compound & space group & case & observed & functional & result \\
\hline
Ti3NbO8 & P2/m & - & - & GFN1-xTB (tight binding) & volume 9 Å³/atom \\
SrAl2Si2 & P-3m1 & - & - & TPSS & density of states within about 0.2 eV of the Fermi level 0.131 states/eV per atom \\
cubic PbTiO3 & - & - & PbTiO3 (P4mm): volume 12.66 Å³/atom (90 K, diffraction) & optB88-vdW & volume 13 Å³/atom \\
Cd6S5Se & P3m1 & - & - & PBEsol & volume 25 Å³/atom \\
Cs3MgFe2F9 & P63/mmc & - & - & PBE+U & largest spin moment on one atom 3.780 μB \\
tetragonal BeSO4 & - & at 2 GPa & - & PBE & computed smallest direct gap 7.285 eV \\
K3TaO8 & I-42m & -1.6% biaxial strain in the (001) plane & - & PBE0@PBE & computed band gap 6.3 eV \\
Sn3Si & P3m1 & -2% biaxial strain in the (0001) plane & - & PBE & volume 31 Å³/atom \\
Pb2HfZrO6 & P4/mmm & on the lattice of Pb2HfTiO6 & - & PBE & mean distance to the nearest neighbour 2.193 Å; mean distance from the Zr site to its 6 nearest neighbours 2.037 Å \\
cooperite (PtS) & - & +3.6% shear strain between [110] and [001] & unstrained PtS (tetragonal, B17, P42/mmc): optical gap 0.8 eV (polycrystal) & HSE06@PBE & computed band gap 1.6 eV \\
SnMoS4 & Imma & at 0.5 GPa & - & SevenNet-0 (machine-learned potential) & volume 22 Å³/atom \\
Cu2TlInSe4 & I-4 & +2.4% uniaxial strain along [001] & - & HSE06 & computed band gap 0.0 eV \\